Simulation summary

Bi2TaNbO8 [C2] by DD-r2SCANH with spin-orbit coupling → excess of the smallest direct bandgap over the fundamental bandgap at the DD-r2SCANH level 0.08 eV
Mg$_{2}$PtCd [Fm-3m, No. 225] by r2SCAN, from the optical spectrum → conduction-electron plasma energy 7.79 eV
GaTeCl [P1, No. 1] by r2SCAN+D4 → heat of formation -0.86 eV/atom
BaHfN$_{2}$ [P4/nmm, No. 129] by DFT-r2SCAN → calculated density 7.97 g/cc, energy above the lowest-energy combination of other phases -115 meV atom⁻¹, E$_{coh}$ 6.07 eV/atom
W$_{2}$TcAsSe$_{5}$ [Cm, No. 8] by the Wannier-Mott model (on r2SCAN's masses and permittivity) → exciton radius in the hydrogenic Wannier-Mott model 15.0 Å, excitonic binding energy E$_{B}$ from the Mott–Wannier model 0.035 eV
Ca$_{5}$Au$_{3}$ [I4/mcm, No. 140] by DFT-r2SCAN → heat of formation -0.71 eV/atom
β-Si$_{3}$N$_{4}$ [P6$_{3}$/m, No. 176] by DFT-HSE06 → theoretical lowest direct bandgap 6.00 eV [measured: Si3N4 (Fd-3m): band gap 4.85 eV (powder, soft X-ray emission and absorption)]
CaAuBi [F-43m, No. 216], temperature: 300 by DFT-r2SCAN → zero-doping thermoelectric power at 300 K common to the two scattering models -22 μV/K
KAlF4 [Cm] by DFT-HSE06 → theoretical bandgap energy 9.36 eV
ErGa$_{3}$ [Pm-3m, No. 221] by DFT-PBE (remark: 4f levels left out) → theoretical bandgap energy 0.00 eV
tugarinovite (MoO$_{2}$), substrate: sapphire(0001) by DFT-r2SCAN → in-plane strain ε at the optimal simple epitaxial match with sapphire(0001) 13.8 %, area of the smallest cell commensurate with sapphire(0001) at no more than 2% misfit 235 Å²
MgPdBe4 [F-43m] by r2SCAN+rVV10 → calculated density 4.50 g/cc, energy above the lowest-energy combination of other phases -21 meV atom⁻¹, E$_{coh}$ 3.96 eV/atom, DOS at the Fermi level 0.11 per eV per atom
TaHgPbBi [P4/nmm, No. 129] by DFT-r2SCAN → theoretical bandgap energy 0.00 eV
SnNbSe$_{2}$ [P6$_{3}$/mmc, No. 194] by DFT-r2SCAN → heat of formation -0.76 eV/atom
NiZnGe [F-43m] by DFT-r2SCAN → net magnetization 0.00 μB per atom
NaCl-type LuS by DFT-PBEsol → phonon-limited TCR at 300 K 0.35 % per K
MgVO$_{2}$(PO$_{4}$) [P1, No. 1] by DFT-r2SCAN → net magnetization 0.00 μB per atom
CdP$_{2}$O$_{6}$ [C2/c, No. 15], temperature: 300 by Boltzmann equation in PET-MAD, on a structure that the potential relaxed and DFT didn't → proportion of lattice thermal conductivity due to interband phonon tunnelling at 300 K (Boltzmann transport, machine-learned interatomic potential) 25 %, relative weight of the four-phonon channel in the scattering of phonons that carry heat, from MLIP-based Boltzmann transport at 300 K 23 %, κ-weighted median phonon MFP (MLIP, BTE, 300 K) 1.9 nm
La2OsI2 [#166] by vdW-DF3-opt2 → cell volume per atom 34.2 A^3/atom
ZrRuSb [F-43m, No. 216], compare: mixture by LDA against the same mixture → LDA energy relative to the mixture of competing phases 81 meV atom⁻¹
TiW2NiB3 [Cmcm] by r2SCAN+rVV10 → largest principal plasma frequency 3.91 eV, maximum-to-minimum plasma frequency ratio 1.08
Li$_{2}$CuNbS$_{4}$ [P-42m, No. 111] by DFT-HSE06 → theoretical bandgap energy 3.06 eV
PbNbS$_{2}$ [P6$_{3}$/mmc, No. 194] by DFT-r2SCAN → heat of formation -1.05 eV/atom
LuCuSe2 [P3m1] by r2SCAN+rVV10 → heat of formation -1.35 eV/atom